Calculated properties

HSE gives a neutral S interstitial in La2NiS (space group Cmcm, No. 63) (32-atom cell, from the pure elements) (remark: doubtful: it includes the strain energy of another functional's geometry) a formation enthalpy of -3.05 eV. r2SCAN+D3(BJ)-ATM gives Sn at the Ga position in LaZn5Ga2 (space group Immm, No. 71) (1 in 8) (remark: doubtful: it includes the strain energy of another functional's geometry) an energy of substitution of 0.53 eV. DFT-LDA gives In substituting for Ga in Ga2Al (space group P4/mmm) (1 in 36) a D(E) averaged from about 0.4 eV below to about 0.4 eV above E_F of 0.382 states/eV per atom. r²SCAN gives Mg3InO (space group Pm-3m) a Poisson's ratio (Hill) of 0.284, a v_L (polycrystal) of 5.471 km/s, an isotropic aggregate V_S of 3.006 km/s and a Debye temperature Θ_D from the average sound velocity of 392.7 K. As measured, MnPtSn (F-43m) has a volume of 20.48 Å³/atom (diffraction). HSE12s gives half-Heusler MnPtSn (space group F-43m, No. 216) a V/N of 20.5 Å3/atom. GGA-PBEsol gives neutral Pd on the Au site (12-fold site) in La2Pd2Au3 (space group C2/m, No. 12) (28-atom cell) a D(E) averaged from about 0.4 eV below to about 0.4 eV above E_F of 0.473 states/eV per atom. PET-OMAD-S (machine-learned potential) predicts that Si at the Ge position (next to 1 Ge and 4 Rh) in Y2IrRh3Ge4 (space group C222, No. 21) (1 in 12) has an energy of substitution of -0.64 eV. GGA-PBEsol gives the (110) surface of LaPd2Sn2 (space group C2/m) (13.0 Å film) a surface energy per unit area of 1.18 J/m². r²SCAN predicts that Zr at the vanadium position in gurimite (Ba3V2O8) (1 in 4) has a unit-cell parameter a of 5.856 Å, a length of lattice vector c of 21.39 Å, a mean dopant-site bond length (CN = 4) of 1.953 Å and a relative change in volume per atom of 2.960 %. r²SCAN predicts that a neutral Se interstitial in LaSnSe (space group I4/mmm, No. 139) (30-atom cell) has a maximum host-atom displacement of 3.544 Å. GGA-PBEsol gives the (0 1 0) surface of MnCoAlB2 (space group Amm2, No. 38) (7.2 Å film) a surface energy per unit area of 3.31 J/m². r²SCAN gives Fe at the Rh position in TiRhCo2 (space group P4/mmm, No. 123) (1 in 8) (remark: doubtful: the cells may be in different spin or electronic states, so their differences needn't come from the stated change) an energy of substitution of -2.74 eV.